First-principles data

## Pt2Mo-type Ni2V (space group Immm, No. 71)
MEAM (force field) results
remark: doubtful: it relaxed to a cell whose proportions differ from the given one's by over 8%; without LO-TO splitting
maximum zone-center phonon frequency (no LO-TO splitting): 402 1/cm

## beta-GaN, +2.4% uniaxial strain along [001], other dimensions held
LDA results
remark: without LO-TO splitting
maximum zone-center phonon frequency (no LO-TO splitting): 537 1/cm
expt.: unstrained GaN (F-43m): highest zone-centre phonon 552 cm⁻¹

## Al4As3Sb (space group R3m), at 4 GPa
PBE results
remark: without LO-TO splitting
maximum zone-center phonon frequency (no LO-TO splitting): 391 1/cm

## cubic CsPbF3 (space group Pm-3m), +1.5% biaxial strain in the (001) plane, other dimensions held
PBE+D3 results
remark: doubtful; without LO-TO splitting
maximum zone-center phonon frequency (no LO-TO splitting): 171 1/cm

## PdKCsF6 (space group F-43m, No. 216)
PBE results
remark: doubtful; without LO-TO splitting
maximum zone-center phonon frequency (no LO-TO splitting): 561 1/cm

## GaAuCu2 (space group Fm-3m, No. 225)
PET-OMat-S (machine-learned potential) results
remark: without LO-TO splitting
maximum zone-center phonon frequency (no LO-TO splitting): 169 1/cm

## Si, 2D sheet
RPBE results
remark: without LO-TO splitting
maximum zone-center phonon frequency (no LO-TO splitting): 576 1/cm

## GaSbP2 (space group P-4m2, No. 115)
PBEsol results
remark: without LO-TO splitting
maximum zone-center phonon frequency (no LO-TO splitting): 305 1/cm

## Cu2GaAlO4 (space group P-3m1), +2.4% biaxial strain in the (10-10) plane
MACE-MPA-0 (machine-learned potential) results
remark: without LO-TO splitting
maximum zone-center phonon frequency (no LO-TO splitting): 672 1/cm

## ZrPtSn (space group F-43m)
r2SCAN results
remark: without LO-TO splitting
maximum zone-center phonon frequency (no LO-TO splitting): 191 1/cm

## Pt8Ge3Si5 (space group Pm, No. 6)
PET-OMAD-S (machine-learned potential) results
remark: without LO-TO splitting
maximum zone-center phonon frequency (no LO-TO splitting): 390 1/cm

## fluorite-type CoSi2, +1.6% biaxial strain in the (001) plane
GFN1-xTB (tight binding) results
remark: without LO-TO splitting
maximum zone-center phonon frequency (no LO-TO splitting): 333 1/cm

## TiAs (space group Fm-3m), -4.5% biaxial strain in the (001) plane
optB88-vdW results
remark: without LO-TO splitting
maximum zone-center phonon frequency (no LO-TO splitting): 337 1/cm

## alpha-Mg3Bi2 (space group P-3m1)
vdW-DF-C09 results
remark: without LO-TO splitting
maximum zone-center phonon frequency (no LO-TO splitting): 232 1/cm

## Al2YLaO6 (space group I-42m, No. 121)
PBEsol results
remark: without LO-TO splitting
maximum zone-center phonon frequency (no LO-TO splitting): 757 1/cm

## ThSi (space group P6_3/mmc, No. 194), +3% uniaxial strain along [0001], other dimensions held
r2SCAN results
remark: without LO-TO splitting
maximum zone-center phonon frequency (no LO-TO splitting): 256 1/cm